DFT (r2SCAN) gives RhPb2 [Fm-3m, cubic] a volume of 24.1 Å3/atom. In the lab, RhPb2 (I4/mcm) shows a volume of 21.64 Å³/atom (diffraction).

MACE-MPA-0 (machine-learned potential) predicts that Pt2NiGa [P4/mmm] (+2.25% shear strain between [001] and [100]) (remark: without LO-TO splitting) has a highest-frequency Γ mode without LO–TO splitting of 209 cm-1.

DFT (r2SCAN) gives InHf2Ti [P4/mmm] a lowest optical-branch frequency at the BZ center (negative for an imaginary mode) of 80.10 cm-1.

r2SCAN+rVV10 gives MgMnNi4Au2N2 [I4/mmm] (-1% biaxial strain in the (100) plane) (remark: not the ground state) a volume of 11.5 Å3/atom.

SevenNet-l3i5 (machine-learned potential) gives NbRuIrCu [Pmmm, orthorhombic] (remark: doubtful: it relaxed to a cell whose proportions differ from the given one's by over 8%; without LO-TO splitting) a highest-frequency Γ mode without LO–TO splitting of 197 cm-1.

DFT (r2SCAN) predicts that 2H-YCuO2 (-1.6% uniaxial strain along [0001]) has a lattice parameter along the a axis of 3.554 Å, a lattice parameter c of 11.15 Å, a mass per unit volume of 5.024 g/cm^3, an average nearest-neighbor distance of 1.915 Å, a shortest Cu–neighbor distance in the first coordination shell of 1.794 Å and a maximum distance from Cu to its first-shell neighbors of 1.794 Å. Experimentally, unstrained YCuO2 (P63/mmc) has a = 3.522, c = 11.42 Å (powder).

SOGGA gives LaIrGa3 [I4mm, tetragonal] an electronic density of states near the Fermi level (within about 0.2 eV) of 0.558 states/eV per atom.

HSE06+D3 predicts that Y2CBr2 [R-3m] (+1.2% shear strain between [11-20] and [0001]) (remark: without LO-TO splitting) has a highest-frequency Γ mode without LO–TO splitting of 523 cm-1.

DFT (r2SCAN) predicts that In4BAs4Sb [R3m] has a heat of formation of -0.16 eV atom⁻¹.

DFT (r2SCAN) predicts that Y2PtCuAl4 [Amm2, orthorhombic] has a mass per unit volume of 6.104 g/cm^3, an average nearest-neighbor distance of 2.623 Å, a lattice parameter along the a axis of 6.830 Å, a b-axis length of 4.224 Å, a lattice parameter c of 10.27 Å and a mean bond length between the Y site and its 13 nearest neighbours of 3.163 Å.

hybrid DFT (HSE06) gives L12 Ni3Ge [Pm-3m] (-1.5% biaxial strain in the (111) plane) (remark: doubtful: the average over energy may be far from the value at the Fermi level itself, and can even change the other way) an electronic density of states near the Fermi level (within about 0.2 eV) of 0.346 states/eV per atom.

TM predicts that In3BN2P2 [P-4m2, tetragonal] (+0.75% biaxial strain in the (001) plane) has a calculated band-gap energy of 0.00 eV.

PET-MAD-S 1.6 (machine-learned potential) gives LaPd2B2C [I4/mmm, tetragonal] a volume of 13.4 Å3/atom.

optB88-vdW predicts that TaNbCo4Al6 [I4/mmm, tetragonal] (+1% biaxial strain in the (100) plane) has an electronic density of states near the Fermi level (within about 0.4 eV) of 0.528 states/eV per atom.

TM predicts that MgRuIrAl [F-43m, cubic] has a volume of 13.8 Å3/atom.

PBEsol+SOC predicts that TbSF [P4/nmm, tetragonal] has an electronic density of states near the Fermi level (within about 0.2 eV) of 2.398 states/eV per atom, a maximum spin magnetic moment on a single atom of 5.732 μ_B and a magnitude of the largest atomic orbital magnetic moment of 1.749 μ_B.

MACE-MPA-0 (machine-learned potential) gives Mn2Al2Ge [P-3m1, trigonal] a volume of 15.2 Å3/atom.

DFT-PBEsol predicts that Sc3In2GaN6 [Amm2, orthorhombic] has a directionally averaged hole effective mass (harmonic mean) of 0.620 m_0.

SevenNet-0 (machine-learned potential) gives ScAlSe2O6F2 [Pm] a heat of formation of -2.09 eV atom⁻¹.

PET-MAD-S 1.6 (machine-learned potential) predicts that LaAuAs [P63/mmc, hexagonal] has an isotropic shear modulus μ (Hill approximation) of 25.55 GPa, a Young's modulus E in the Hill approximation of 68.39 GPa, a stiffness matrix element C11 of 105.4 GPa, a stiffness matrix element C12 of 63.97 GPa, a stiffness matrix element C13 of 51.36 GPa and a stiffness matrix element C33 of 94.06 GPa.

DFT (r2SCAN) predicts that Hf2CSn MAX phase [P63/mmc, hexagonal] (+6.75% shear strain between [1-100] and [0001]) (remark: without LO-TO splitting) has a highest-frequency Γ mode without LO–TO splitting of 607 cm-1.

DFT-PBEsol predicts that Ga2Al2PAs3 [Fmm2] (-1.5% biaxial strain in the (001) plane) has a lowest optical-branch frequency at the BZ center (negative for an imaginary mode) of 83.88 cm-1, a mean high-frequency relative permittivity of 10.77 and a long-wavelength index of refraction (isotropic average) of 3.282.

DFT (r2SCAN) predicts that Ga2Al3S8 [C2/m, monoclinic] has a mass per unit volume of 3.265 g/cm^3, an average nearest-neighbor distance of 2.310 Å, a lattice parameter along the a axis of 11.84 Å, a b-axis length of 7.135 Å, a lattice parameter c of 6.140 Å and a lattice parameter β (conventional cell) of 110.8 degrees.

DFT (r2SCAN) predicts that CsRb2K2H5 [C2/m, monoclinic] has an isotropic shear modulus μ (Hill approximation) of 8.86 GPa, a Young's modulus E in the Hill approximation of 21.32 GPa, an isotropic Poisson ratio (VRH) of 0.203, a polycrystalline longitudinal sound velocity of 3.122 km s⁻¹ and a transverse sound velocity vt of the polycrystalline aggregate of 1.905 km s⁻¹.